Sn$_{3}$Ge$_{5}$ [P3m1, No. 156], +0.5% (0001) biaxial strain by PET-OMat-S (machine-learned potential) => average volume per atom 28.8 Å3/atom
AuAg [Pm-3m] by LDA => average volume per atom 16.5 Å3/atom
SnSiO4 [Pnc2] by PBEsol => average volume per atom 9.8 Å3/atom
rock-salt indium mononitride [Fm$\bar{3}$m, No. 225] by PBEsol => average volume per atom 12.6 Å3/atom [expt.: InN (P63mc): volume 15.39 Å³/atom (diffraction)]